Compound & Space group & System & Functional & Remark & Result & experiment \\
\hline
LaNi$_{2}$Rh$_{3}$(11$\bar{2}$2) surface & P6/mmm & spin-restricted & r2SCAN & - & work function 4.01 eV & - \\
Hg$_{5}$Ga$_{2}$Se$_{8}$ & I$\bar{4}$m2 & - & the study of doping limits (r²SCAN, against HSE06's band edges) & - & p-type doping limit above the valence-band top 0.52 eV; n-type doping limit below the conduction-band bottom -0.40 eV & - \\
Ba$_{6}$HfO$_{8}$(111) surface & Fm$\bar{3}$m & - & r2SCAN & on (111), C next to Ba, H to Ba and O & barrier to splitting gaseous CH4 in r2SCAN 0.27 eV; barrier to splitting adsorbed CH4 in r2SCAN 0.52 eV; transition-state energy for splitting CH4 in r2SCAN 0.27 eV & - \\
Ag$_{2}$HgSnSe$_{3}$S & Cm & - & r²SCAN+rVV10 & - & energy of formation -0.27 eV per atom & - \\
LiAlSnTa$_{2}$WO$_{12}$ & P$\bar{4}$2$_{1}$m & - & r2SCAN & - & volume 11.1 Å³ per atom & - \\
In$_{2}$GaN$_{3}$ & Cmc2$_{1}$ & carriers: electrons & a thermal average over PBEsol's bands (fitted to HSE06's) & - & electrons' conductivity mass on HSE06's bands 0.124 mₑ & - \\
CaY$_{14}$HfON$_{15}$ & Pmma & - & r²SCAN+rVV10 & - & net moment 0.00 μB per atom & - \\
ScNiC2 & Amm2 & - & r2SCAN & - & net moment 0.00 μB per atom & - \\
TiCl$_{2}$F$_{2}$ & I4$_{1}$/a & - & r2SCAN & - & shear modulus 6 GPa; Young's modulus 15 GPa & - \\
TlCuSc$_{2}$S$_{4}$(001) surface & P2/m & - & r²SCAN+rVV10 & - & surface energy 0.31 J/m² & - \\
Si7C7H9 & C2/m & - & DD-r²SCANH & - & calculated band gap 4.89 eV & - \\
CsY$_{18}$Au$_{38}$ & Fmm2 & - & r2SCAN & - & volume 22.1 Å³ per atom & - \\
Si (elemental silicon) & Pbam & - & r²SCAN+rVV10 & - & volume 20.6 Å³ per atom & Si (Fd-3m): volume 20.02 Å³/atom (298 K, diffraction) \\
CsRbNi$_{12}$In$_{14}$ & P$\bar{3}$m1 & - & r²SCAN+rVV10 & - & elongation of the equilibrium shape 1; flatness of the equilibrium shape 9.71; share of the equilibrium shape on its main form of face 84 %; mean surface energy of the equilibrium shape 0.29 J/m²; sphericity of the equilibrium shape 0.44 & - \\
TlAg3F6 & P21/c & - & r²SCAN+rVV10 & - & shear modulus 9 GPa; Young's modulus 26 GPa & - \\
Na$_{3}$SbO$_{4}$ (trisodium antimonate) & P2/c & - & HSE06 & - & calculated least direct gap 4.15 eV & - \\